First-principles data

Crystal & Space group & Functional & Static dielectric constant κ & measured \\
\hline
chalcostibite copper antimony disulfide & - & BLYP & 19 & static permittivity = 100 (295 K, at 10 GHz, along chain axis) \\
orthorhombic bismuth tantalate & - & PBE+D3 & 57 & BiTaO4 (phase not stated): static permittivity = 43.5 (ceramic, at microwave frequency) \\
cubic lithium barium fluoride & Pm$\bar{3}$m & DFT (r2SCAN) & 13 & static permittivity = 11.71 (cubic) \\
trigonal (NH$_{4}$)$_{6}$Sb$_{4}$(SO$_{4}$)$_{3}$F$_{12}$ & P3 & PBE+D3 & 10 & static permittivity = 7.6 (single crystal, along a, independent of temperature) \\
CdCl2-type nickel diiodide & - & PBE+D3 & 14 & static permittivity = 8 (in the basal plane, infrared reflectivity) \\
fluorite-type SrCl2 & Fm-3m & HSE06+D3 & 7 & static permittivity = 9.2 (fluorite, 298 K) \\
wulfenite (lead(II) molybdate) & - & PBE+U & 38 & static permittivity = 34 (along a, 297.5 K) \\
monoclinic BaCuB$_{2}$O$_{5}$ & C2 & revPBE & 11 & static permittivity = 7.3 (ceramic, microwave frequency) \\
Sr2CuO2Cl2 & I4/mmm & HSEsol & 10 & static permittivity = 8.3 (quoted experimental value) \\
cubic sodium chlorate & - & B3LYP & 5 & static permittivity = 5.28 (298 K, at 1 kHz) \\
cubic perovskite rubidium manganese trifluoride & - & BLYP & 11 & static permittivity = 9.02 (300 K, from infrared reflection analysis, infrared reflectivity) \\
orthorhombic yttrium orthoferrite & - & B3LYP & 32 & - \\